DFT results

Q: What does TPSSh give for hexagonal H4NF (pressure: 6 GPa)?
A: The calculated band gap is 7.84 eV.

Experimentally, unstrained VRu (CsCl type, Pm-3m) has a band gap of 0 eV (a metal, no gap).
Q: What does r2SCAN give for B2 VRu in Pm-3m (under biaxial strain of -2% in the (111) plane)?
A: The calculated band gap is 0.00 eV.

In the lab, Ba2BiTaO6 (R-3) shows a band gap of 3.2 eV (film, 40 nm, optical absorption).
Q: What does HSE06 give for Ba2BiTaO6 in C2/m?
A: The calculated band gap is 3.53 eV.

Q: What does HSE06 give for BaCaOSe in P63mc?
A: The calculated band gap is 3.92 eV.

Task: estimate the PBEsol result for ScCu4Cd in F-43m.
Answer: calculated band gap 0.00 eV

Q: What does DD-r²SCANH give for InMoO4F in C2/m?
A: The calculated band gap is 7.38 eV.

Q: What does RS-DDH give for K2HfTeO6 in Fm-3m?
A: The calculated band gap is 5.12 eV.

Task: estimate the PBEsol+DMFT result for V3P in Pm-3n.
Answer: calculated band gap 0.00 eV

Q: What does HSE06 give for GaN4 in P-1?
A: The calculated band gap is 0.00 eV.

Task: estimate the HSE06 result for HfTiCN in P-6m2.
Answer: calculated band gap 0.00 eV

Q: What does PBEsol give for CsC2O2 in C2/m (+2.4% uniaxial strain along [010])?
A: The calculated band gap is 2.66 eV.

Task: estimate the HSE06 result for CrF4 in P21/c.
Answer: calculated band gap 2.70 eV

As measured, CaSe (Fm-3m) has a band gap of 3.85 eV (NaCl type, single crystal, 2 K, indirect, X conduction band to Gamma valence band).
Q: What does B3PW91 give for B1 CaSe?
A: The calculated band gap is 3.65 eV.

Q: What does HSE06 give for GeN2 in Pa-3 (constrained to the SiN2 lattice)?
A: The calculated band gap is 5.64 eV.

Task: estimate the rVV10 result for Hf2SSe2Te in P3m1 (-0.75% uniaxial deformation along [11-20]).
Answer: calculated band gap 0.00 eV

Q: What does DSH give for LaYTl2S4 in P2/m (+0.8% biaxial strain in the (001) plane)?
A: The calculated band gap is 2.60 eV.

Task: estimate the DD-r²SCANH+SOC result for Mo3WS12 in P4.
Answer: calculated band gap 1.76 eV

Q: What does PBEsol give for In3Al4P4As3 in R3m (at 1 GPa)?
A: The calculated band gap is 0.78 eV.

Task: estimate the LDA result for Cd5ZnS4Se2 in Pmm2.
Answer: calculated band gap 0.79 eV

Task: estimate the WC result for Hg2Zn2Se3Te in R3m.
Answer: calculated band gap 0.00 eV

Q: What does HSE06 give for CuGaSTe in I212121 (constrained to the CuAlSTe lattice)?
A: The calculated band gap is 1.37 eV.

Task: estimate the SCAN result for KNa2As in R3m (constrained to the KNa2P lattice).
Answer: calculated band gap 0.26 eV

Task: estimate the SOGGA11 result for NbMo4Pt2Al in P-4m2 (constrained to the NbMo4Pt2Cu lattice).
Answer: calculated band gap 0.00 eV

Task: estimate the HSE06 result for Ca4P2IBr in P2/m.
Answer: calculated band gap 2.41 eV

Task: estimate the HSE06 result for Cd4Hg2S4TeSe in P1.
Answer: calculated band gap 1.07 eV

Task: estimate the HSEsol result for LuAl2N3 in Imm2.
Answer: calculated band gap 3.24 eV

Task: estimate the HSE06 result for AlGa3P4 in P3m1.
Answer: calculated band gap 2.18 eV

Q: What does HSE06 give for CdIn2GeN4 in I-42m?
A: The calculated band gap is 1.16 eV.

Q: What does r2SCAN give for chalcopyrite BeGeAs2?
A: The calculated band gap is 0.92 eV.

Task: estimate the r2SCAN result for SnGe in F-43m (pressure: 1.5 GPa).
Answer: calculated band gap 0.00 eV

Task: estimate the GW (G0W0 from r²SCAN) result for Rb2NaLiSe2 in P-4m2 (on the lattice of Cs2NaLiSe2).
Answer: calculated band gap 3.78 eV

Task: estimate the r²SCAN+SOC result for V2Sn in I4/mmm.
Answer: calculated band gap 0.00 eV